DFT results

* ferroelectric LiNbO3, initial space group R3c: PBE density ρ 4.506 g/cm^3, ⟨dNN⟩ 1.924 Å, a-axis lattice constant 5.190 Å, lattice parameter c 14.02 Å, shortest distance between niobium and a neighbouring atom 1.884 Å; vs experiment: density 4.64 g/cm³ (trigonal 3m, single crystal), a = 5.148, c = 13.863 Å (hexagonal axes)
* spinel Co3S4, +1.6% [001] uniaxial strain: RPBE electronic density of states near the Fermi level (within about 0.4 eV) 0.740 states/eV per atom, E_strained − E_unstrained 1.468 meV/atom, longitudinal stress in uniaxial tension (+) or compression (−) 2.006 GPa
* Zn8Se7Te [R3m], +0.75% uniaxial strain along [0001]: PBEsol directionally averaged hole effective mass (harmonic mean) 0.263 m_0, E_strained − E_unstrained 0.334 meV/atom, longitudinal stress in uniaxial tension (+) or compression (−) 0.715 GPa
* cubic AgSn2 [Fm-3m, No. 225], cell parameters taken from IrSn2: PBEsol (remark: doubtful) electronic density of states near the Fermi level (within about 0.2 eV) 0.450 states/eV per atom, average band velocity magnitude at EF 11.31 10⁵ m/s
* rhombohedral NiAgCu4Al2 [R3m, No. 160]: RPBE electronic density of states near the Fermi level (within about 0.2 eV) 0.305 states/eV per atom
* delta-CsPbI3: PBEsol a-axis lattice constant 10.43 Å, b-axis lattice constant 4.763 Å, lattice parameter c 17.64 Å, density ρ 5.462 g/cm^3, ⟨dNN⟩ 3.294 Å, shortest distance between lead and a neighbouring atom 3.079 Å; vs experiment: a = 8.864, b = 12.484, c = 8.578 Å (295 K, diffraction, on the paper's own axes)
* cubic Na2InPb [F-43m, No. 216]: PBEsol+D3(BJ) electronic density of states near the Fermi level (within about 0.2 eV) 0.579 states/eV per atom, average band velocity magnitude at EF 6.806 10⁵ m/s
* Ba2NbSnO6 [P4/mmm]: SevenNet-l3i5 (machine-learned potential) (remark: without LO-TO splitting) highest-frequency Γ mode without LO–TO splitting 541 cm⁻¹